Simulation summary

## InAgNi2 in P4/mmm
HSE results
computed energy band gap: 0.00 eV

## chalcopyrite-type zinc tin antimonide, -3% [110] uniaxial strain, lateral dimensions fixed
mBJ results
computed energy band gap: 0.38 eV
lab value: unstrained ZnSnSb2 (chalcopyrite, I-42d): band gap 0.4 eV

## monoclinic nitrogen(IV) oxide, P = 2 GPa
PBEsol+D3 results
computed energy band gap: 2.22 eV

## distrontium copper trioxide in Immm, under biaxial strain of +1% in the (010) plane
HSE results
computed energy band gap: 0.00 eV
lab value: unstrained Sr2CuO3 (single-chain cuprate, Immm): band gap 1.5 eV